First-principles data

Pt₃W₂ (space group P3m1, trigonal), at 12 GPa by DFT-r2SCAN => lattice parameter a 2.767 angstrom, unit cell dimension c 22.56 angstrom, volumetric mass density 21.15 g/cm3, mean NN distance 2.701 angstrom, W-site bond length averaged over the 12 nearest neighbours 2.761 angstrom
CuLu₃O₆ (space group P1̄, triclinic), -3% strain applied along the [010] axis by DFT-r2SCAN => lattice parameter a 3.502 angstrom, b 5.171 angstrom, unit cell dimension c 6.859 angstrom, volumetric mass density 9.359 g/cm3, mean NN distance 2.001 angstrom, distance from copper to the closest atom in its first coordination shell 1.837 angstrom
Mo₂VS₄ (space group C2/m, monoclinic), +2.4% strain applied along the [001] axis by DFT-PBEsol => lattice parameter a 12.47 angstrom, b 3.142 angstrom, unit cell dimension c 6.101 angstrom, volumetric mass density 5.683 g/cm3, mean NN distance 2.373 angstrom, distance from sulfur to the closest atom in its first coordination shell 2.364 angstrom
AgScP₂Se₆ (space group P3̄1c, trigonal) by r2SCAN+D3(BJ) => lattice parameter a 6.459 angstrom, unit cell dimension c 13.37 angstrom, volumetric mass density 4.733 g/cm3, mean NN distance 2.311 angstrom [lab value: a = 6.463, c = 13.349 Å (298 K, powder X-ray diffraction)]
Pt₆Sr₂Si (space group C2/m, monoclinic), +3% strain applied along the [100] axis by DFT-r2SCAN => lattice parameter a 10.13 angstrom, b 5.659 angstrom, unit cell dimension c 6.133 angstrom, volumetric mass density 13.47 g/cm3, mean NN distance 2.576 angstrom, distance from platinum to the closest atom in its first coordination shell 2.454 angstrom
μ-Nb6Co7 (space group R-3m), -1% uniaxial strain along [0001] by DFT-PBEsol => lattice parameter a 4.822 angstrom, unit cell dimension c 25.42 angstrom, volumetric mass density 9.439 g/cm3, mean NN distance 2.486 angstrom, distance from niobium to the closest atom in its first coordination shell 2.582 angstrom, longest center-to-vertex distance in the Nb coordination polyhedron 3.081 angstrom
SnAu₂Mn (space group Fm3̄m, cubic), +0.75% strain applied along the [111] axis by DFT-PBEsol => lattice parameter a 6.599 angstrom, volumetric mass density 13.12 g/cm3, mean NN distance 2.850 angstrom, distance from manganese to the closest atom in its first coordination shell 2.849 angstrom, longest center-to-vertex distance in the Mn coordination polyhedron 2.885 angstrom, mean lateral strain ε_lat -0.288 %
Ag2CoSiTe4 (space group I-42m), +0.8% biaxial strain in the (001) plane by DFT-r2SCAN => lattice parameter a 6.082 angstrom, unit cell dimension c 12.72 angstrom, volumetric mass density 5.737 g/cm3, mean NN distance 2.620 angstrom, distance from silicon to the closest atom in its first coordination shell 2.562 angstrom, longest center-to-vertex distance in the Si coordination polyhedron 2.562 angstrom
Sc3NiZn2 (space group P-3m1), at 12 GPa by DFT-r2SCAN => lattice parameter a 4.462 angstrom, unit cell dimension c 5.485 angstrom, volumetric mass density 5.695 g/cm3, mean NN distance 2.712 angstrom, distance from zinc to the closest atom in its first coordination shell 2.714 angstrom, longest center-to-vertex distance in the Zn coordination polyhedron 3.194 angstrom
Mg3Cd2HgTe6 (space group Cm), -1.5% uniaxial strain along [100] by DFT-HSE06 => lattice parameter a 16.78 angstrom, b 4.629 angstrom, unit cell dimension c 11.02 angstrom, volumetric mass density 5.091 g/cm3, mean NN distance 2.807 angstrom, distance from tellurium to the closest atom in its first coordination shell 2.791 angstrom
Mn₂CaCs₂Te₄ (space group C2/m, monoclinic), +0.8% (010) biaxial strain by DFT-r2SCAN => lattice parameter a 17.37 angstrom, b 4.543 angstrom, unit cell dimension c 9.084 angstrom, volumetric mass density 4.529 g/cm3, mean NN distance 3.023 angstrom, distance from tellurium to the closest atom in its first coordination shell 2.687 angstrom
SnCoCuSe₄ (space group Imma, orthorhombic), +2% (001) biaxial strain by DFT-HSE06 => lattice parameter a 7.524 angstrom, b 7.689 angstrom, unit cell dimension c 10.33 angstrom, volumetric mass density 6.193 g/cm3, mean NN distance 2.471 angstrom, distance from selenium to the closest atom in its first coordination shell 2.417 angstrom
AlCu₂Sr₂ (space group R3̄m, rhombohedral), +2.4% (0001) biaxial strain by DFT-r2SCAN => lattice parameter a 4.370 angstrom, unit cell dimension c 27.81 angstrom, volumetric mass density 3.566 g/cm3, mean NN distance 2.704 angstrom, distance from copper to the closest atom in its first coordination shell 2.554 angstrom, longest center-to-vertex distance in the Cu coordination polyhedron 2.642 angstrom
CrCoS₂Br₂, 2D slab, uniaxial strain ε_xx = +2%, x ∥ shortest lattice vector by DFT-PBEsol => lattice parameter a 3.477 angstrom, b 8.993 angstrom, mean NN distance 2.315 angstrom, distance between the outermost atomic planes 5.693 angstrom, distance from sulfur to the closest atom in its first coordination shell 2.203 angstrom, longest center-to-vertex distance in the S coordination polyhedron 2.390 angstrom
Nb₃HfO₈ (space group R3̄m, rhombohedral) by DFT-r2SCAN => lattice parameter a 3.583 angstrom, unit cell dimension c 33.55 angstrom, volumetric mass density 7.815 g/cm3, mean NN distance 2.132 angstrom, distance from hafnium to the closest atom in its first coordination shell 2.175 angstrom, longest center-to-vertex distance in the Hf coordination polyhedron 2.193 angstrom
KNbO3 (space group Pm-3m) by DFT-HSE06 => lattice parameter a 3.981 angstrom, volumetric mass density 4.737 g/cm3, mean NN distance 2.155 angstrom, distance from potassium to the closest atom in its first coordination shell 2.815 angstrom, longest center-to-vertex distance in the K coordination polyhedron 2.815 angstrom [lab value: a = 4.018 Å (cubic perovskite), density 4.634 g/cm³ (cubic perovskite, calculated from crystal structure)]
TiV2CrN4 (space group Cmmm) by DFT-PBEsol (remark: doubtful) => lattice parameter a 5.767 angstrom, b 8.251 angstrom, unit cell dimension c 2.926 angstrom, volumetric mass density 6.148 g/cm3, mean NN distance 2.045 angstrom
Sn₃S₄Te₂ (space group P3m1, trigonal), +2% (0001) biaxial strain by r2SCAN+D3(BJ) => lattice parameter a 3.871 angstrom, unit cell dimension c 18.34 angstrom, volumetric mass density 5.161 g/cm3, mean NN distance 2.694 angstrom, distance from tellurium to the closest atom in its first coordination shell 2.883 angstrom, longest center-to-vertex distance in the Te coordination polyhedron 2.889 angstrom
BNH₂ (space group P4₃2₁2, tetragonal), at 1.5 GPa by r2SCAN+D3(BJ) => lattice parameter a 5.111 angstrom, unit cell dimension c 15.10 angstrom, volumetric mass density 1.356 g/cm3, mean NN distance 1.099 angstrom, distance from hydrogen to the closest atom in its first coordination shell 1.008 angstrom, longest center-to-vertex distance in the H coordination polyhedron 1.192 angstrom [lab value: BNH2 (tetragonal, P41212) at ambient pressure: density 1.115 g/cm³ (115 K, calculated from lattice parameters); BNH2 (P43212) at ambient pressure: a = 5.463, c = 16.315 Å (diffraction)]
LiNaK₄B₂P₄ (space group Cm, monoclinic), at 3 GPa by DFT-r2SCAN => lattice parameter a 11.64 angstrom, b 4.768 angstrom, unit cell dimension c 11.58 angstrom, volumetric mass density 1.972 g/cm3, mean NN distance 2.331 angstrom, distance from boron to the closest atom in its first coordination shell 1.750 angstrom
PdMoNb₆ (space group I4/mmm, tetragonal) by DFT-r2SCAN => lattice parameter a 4.596 angstrom, unit cell dimension c 13.10 angstrom, volumetric mass density 9.121 g/cm3, mean NN distance 2.811 angstrom, distance from palladium to the closest atom in its first coordination shell 2.810 angstrom, longest center-to-vertex distance in the Pd coordination polyhedron 2.810 angstrom
Co₂YSi₂ (space group I4/mmm, tetragonal), at 5 GPa by DFT-r2SCAN => lattice parameter a 3.817 angstrom, unit cell dimension c 9.610 angstrom, volumetric mass density 6.236 g/cm3, mean NN distance 2.383 angstrom, distance from yttrium to the closest atom in its first coordination shell 2.969 angstrom, longest center-to-vertex distance in the Y coordination polyhedron 3.068 angstrom [lab value: Co2YSi2 (I4/mmm) at ambient pressure: a = 3.888, c = 9.734 Å (powder, X-ray diffraction)]
Al₅PSb₄ (space group R3m, rhombohedral), +1% (0001) biaxial strain by DFT-HSE06 => lattice parameter a 4.307 angstrom, unit cell dimension c 52.06 angstrom, volumetric mass density 3.889 g/cm3, mean NN distance 2.587 angstrom, distance from aluminum to the closest atom in its first coordination shell 2.375 angstrom, longest center-to-vertex distance in the Al coordination polyhedron 2.667 angstrom
MnTaSe3 (space group P21/m), at 1 GPa by rVV10 => lattice parameter a 6.918 angstrom, b 3.442 angstrom, unit cell dimension c 9.278 angstrom, volumetric mass density 7.553 g/cm3, mean NN distance 2.532 angstrom, distance from manganese to the closest atom in its first coordination shell 2.458 angstrom